DFT results

crystal & space group & case & lab value & theory & remark & result \\
\hline
cubic RuFe & Pm-3m & - & - & DFT (PBEsol) & - & net magnetic moment 1.48 μB/atom \\
monoclinic RuNiSi$_{2}$ & P2$_{1}$ & uniaxial strain ∥ [010]: +2%, transverse dimensions constant & - & DFT (PBEsol) & - & calculated band gap 0.00 eV \\
orthorhombic tridymite (SiO$_{2}$) & C222$_{1}$ & +2.4% uniaxial deformation along [100] & unstrained SiO2 (P42/mnm): optical gap = 8.75 eV (single crystal, 290 K, optical absorption threshold) & GLLB-SC & - & calculated smallest direct gap 9.861 eV \\
cubic Cu$_{2}$AgSn & Fm-3m & (001)-plane biaxial strain: +2.25% & - & WC & - & volume 15.4 Å³/atom \\
trigonal YScAlN$_{3}$ & P3m1 & - & - & DFT (r2SCAN) & - & density 4.915 g/cm³; mean distance to the nearest neighbour 2.221 Å; lattice constant a 3.194 Å; lattice constant c 7.759 Å; mean distance from the Al site to its 6 nearest neighbours 2.155 Å \\
trigonal Ga$_{4}$SeS$_{3}$ & P3m1 & (0001)-plane biaxial strain: -1.6% & - & r2SCAN+D3(BJ) & - & volume 21.8 Å³/atom \\
wurtzite SiC & - & -1.5% uniaxial deformation along [0001] & unstrained SiC (phase not stated): hole mass = 1 m_e (mean value) & DFT (r2SCAN) & - & hole mass (harmonic mean over directions) 0.600 m_e; energy relative to the unstrained cell 4.257 meV/atom; uniaxial stress, positive in tension -8.768 GPa \\
Cu2S & P43212 & -1% uniaxial strain along [110] & unstrained Cu2S (chalcocite, P21/c): hole mass = 1.5 m_e (approximate) & DFT (LDA) & doubtful & hole mass (harmonic mean over directions) 1.062 m_e \\